We ran PET-OMAD-S (machine-learned potential) on AlSn [P-6m2] (-4.5% uniaxial strain along [0001]) (remark: without LO-TO splitting) and found that its highest-frequency Γ mode without LO–TO splitting is 235 cm⁻¹.

When tetragonal Ag1 Cl2 Cu1 [P-4m2] (under an applied pressure of 2 GPa) is calculated with PBE+D4 (remark: without LO-TO splitting), the highest-frequency Γ mode without LO–TO splitting is 254 cm⁻¹.

We ran GFN1-xTB (tight binding) on Al2GaAs3 [I-4m2] (+3% biaxial strain in the (110) plane, other dimensions held) (remark: without LO-TO splitting) and found that its highest-frequency Γ mode without LO–TO splitting is 327 cm⁻¹.

We ran PET-OMat-S (machine-learned potential) on a two-dimensional (2D) nanosheet of In1 Te1 (remark: without LO-TO splitting) and found that its highest-frequency Γ mode without LO–TO splitting is 193 cm⁻¹.

We ran Tersoff (force field) on trigonal ordered Ge0.75Si0.25 [P3m1] (shear strain of +3.6% between the [1-100] and [0001] directions) (remark: without LO-TO splitting) and found that its highest-frequency Γ mode without LO–TO splitting is 435 cm⁻¹.

When a two-dimensional (2D) nanosheet of Hf1 Si1 Te1 (isotropic in-plane strain of +0.5%) is calculated with DFT-r2SCAN (remark: without LO-TO splitting), the highest-frequency Γ mode without LO–TO splitting is 329 cm⁻¹.

When hexagonal-diamond Ge is calculated with DFT-PBEsol (remark: without LO-TO splitting), the highest-frequency Γ mode without LO–TO splitting is 289 cm⁻¹. In experiments on it, the highest zone-centre phonon is 299 cm⁻¹ (4-layer polytype, powder, Raman).

We ran DFT-PBE on normal spinel MgIn2O4 (remark: without LO-TO splitting) and found that its highest-frequency Γ mode without LO–TO splitting is 562 cm⁻¹.

We ran MACE-MPA-0 (machine-learned potential) on Sr2ZrRuO6 [Pmm2] (remark: without LO-TO splitting) and found that its highest-frequency Γ mode without LO–TO splitting is 713 cm⁻¹.

We ran PW91 on CuAu-ordered In0.5Ga0.5P [P-4m2] (remark: without LO-TO splitting) and found that its highest-frequency Γ mode without LO–TO splitting is 326 cm⁻¹. In experiments on In0.5Ga0.5P (alloy, F-43m), the highest zone-centre phonon is 372 cm⁻¹ (infrared transmission).

We ran MACE-MPA-0 (machine-learned potential) on cubic Fe3 Rh1 [Fm-3m] (remark: without LO-TO splitting) and found that its highest-frequency Γ mode without LO–TO splitting is 223 cm⁻¹.

When rhombohedral Mg1 Se2 Sr1 [R-3m] is calculated with PET-MAD-S 1.6 (machine-learned potential) (remark: without LO-TO splitting), the highest-frequency Γ mode without LO–TO splitting is 267 cm⁻¹.